Simulation summary

Al3PdRu2 (Cmmm, #65) / SevenNet-l3i5 (machine-learned potential) / softest optical mode frequency at q = 0 (negative if unstable) 88.30 cm⁻¹
Hg2S3SeZn2 (C2, #5) / PBEsol / polycrystalline longitudinal sound velocity 3.877 km s⁻¹ / transverse sound velocity vt of the polycrystalline aggregate 1.893 km s⁻¹ / elastic Debye temperature θD 223.4 K
Hg5Te7Zn2 (I-4m2, #119) / Stillinger-Weber (force field) / C44 17.60 GPa / VRH Poisson's ratio 0.345 / polycrystalline longitudinal sound velocity 2.967 km s⁻¹ / transverse sound velocity vt of the polycrystalline aggregate 1.444 km s⁻¹ / elastic Debye temperature θD 152.0 K
Ag2La2SiSn (P3m1, #156) / PET-OMat-S (machine-learned potential) (remark: without LO-TO splitting) / maximum zone-center phonon frequency (no LO-TO splitting) 221 cm⁻¹
Co2P2Zr (P-3m1, #164), under uniaxial strain of +2% in the [11-20] direction / HSE06 / computed energy band gap 0.00 eV
NbPdS2 (P-6m2, #187) / PBEsol / softest optical mode frequency at q = 0 (negative if unstable) 93.77 cm⁻¹
NSn2Zn (P63/mmc, #194) / r²SCAN / mean atomic volume 17.9 Å³ per atom
Al4As2PSb (P-4m2, #115) / r²SCAN / computed lowest direct band-gap energy E_dir 1.370 eV
MgPt2In (I4/mmm) / r²SCAN / density of states within about 0.2 eV of the Fermi energy 0.229 states/eV per atom / mean Fermi velocity ⟨vF⟩ 10.80 10⁵ m/s / direction-averaged ωp 6.962 eV / ab-plane unscreened plasma frequency 5.595 eV / Drude plasma energy ħω_p along the c axis 9.100 eV / directionally averaged resistivity–mean free path product 12.34 10⁻¹⁶ Ω m²
CdSSeTe2Zn3 (Pm, #6) / PET-MAD-S 1.6 (machine-learned potential) / formation energy per atom -0.70 eV atom⁻¹
CdI2-type NiTe2 / PET-OMAD-S (machine-learned potential) / mean atomic volume 22.0 Å³ per atom [experiment: volume = 22.94 Å³/atom (diffraction)]
Co2GaHf (Fm-3m, #225) / HSE06 / density of states within about 0.2 eV of the Fermi energy 0.450 states/eV per atom / spin polarization near the Fermi level -44.25 % / largest single-site spin moment (m_max) 1.753 Bohr magnetons
Mn2InB2 (Cmmm) / BEEF-vdW / density of states within about 0.2 eV of the Fermi energy 0.686 states/eV per atom
Pd6CuAu2Zn3 (Cmmm), at 10 GPa / vdW-DF2 / density of states within about 0.4 eV of the Fermi energy 0.274 states/eV per atom
NbPt2Ru4Ta (I4/mmm, #139) / HSE06 / computed energy band gap 0.00 eV
OsP4Ru (P2/m, #10), lattice fixed to that of OsRuAs4 / OFR2 / computed lowest direct band-gap energy E_dir 0.868 eV